DFT results

## Al2KO4Tl in P2_1
DFT (r2SCAN) results
volume: 14.6 Å^3/atom

## kermesite (OS2Sb2) in P-1
DFT-PBE results
volume: 24.5 Å^3/atom
expt.: volume = 22.01 Å³/atom (diffraction)

## K3Ni2O4 in Cmcm
r2SCAN+rVV10 results
volume: 15.6 Å^3/atom
expt.: volume = 16.02 Å³/atom (diffraction)

## BaCu2Se2 in I4/mmm
optB86b-vdW results
volume: 21.2 Å^3/atom
expt.: volume = 21.52 Å³/atom (diffraction)

## B2C2Ra in P4/mbm
DFT (r2SCAN) results
volume: 14.0 Å^3/atom

## LaSc3 in P6_3/mmc
DFT-PBE results
volume: 27.8 Å^3/atom

## Au2InLu in Fm-3m
DFT-PBE results
volume: 20.8 Å^3/atom
expt.: volume = 19.84 Å³/atom (diffraction)

## YFe2Co in R-3m
DFT (r2SCAN) results
volume: 15.5 Å^3/atom